DFT results

Within vdW-DF-cx, In2NbS2 [P6_3/mmc, no. 194] is found to have a volume per atom of 21.5 Å³ per atom.
Sc6HfTa2C6N3 [P-3m1, no. 164] was studied in r²SCAN, where its volume per atom equals 11.8 Å³ per atom.
CuAu-ordered CuInS2 was studied in HSE06, where its volume per atom equals 21.5 Å³ per atom. Experiment gives CuInS2 (I-42d) a volume of 21.20 Å³/atom (diffraction).
Within r²SCAN, LiPd3H4 [Pm-3m, no. 221] is found to have a volume per atom of 8.2 Å³ per atom.
TlBaTiNbO6 [R3m, no. 160] was studied in HSE06, where its volume per atom equals 13.4 Å³ per atom.
chalcopyrite CuAlS2 was studied in r²SCAN, where its volume per atom equals 18.4 Å³ per atom. As measured, CuAlS2 (I-42d) has a volume of 18.38 Å³/atom (diffraction).
Mg2ZnN2 [I4/mmm, no. 139] was studied in PBEsol, where its volume per atom equals 15.9 Å³ per atom.
AcAs [Fm-3m] was studied in r²SCAN, where its volume per atom equals 33.4 Å³ per atom.
Within r2SCAN+rVV10, KTlBi2 [P-3m1, no. 164] is found to have a volume per atom of 37.6 Å³ per atom.
Nd7Cu8O16 [I4/mmm, no. 139] was studied in r²SCAN, where its volume per atom equals 13.2 Å³ per atom.
Within r2SCAN+rVV10, Ta3W4Si14 [C222] (no spin) is found to have a volume per atom of 13.7 Å³ per atom.
Within r²SCAN, MnCd2In4Pb2 [Immm, no. 71] is found to have a volume per atom of 25.5 Å³ per atom.
Within HSE06, Mn3NbO8 [Immm] is found to have a volume per atom of 10.1 Å³ per atom.
BaSnGeSbAs [R3m, no. 160] was studied in HSE06, where its volume per atom equals 29.8 Å³ per atom.
Cd3Se2S [Cc, no. 9] was studied in r2SCAN+rVV10, where its volume per atom equals 27.2 Å³ per atom.
ScTiPd3 [I4mm, no. 107] was studied in r²SCAN, where its volume per atom equals 16.3 Å³ per atom.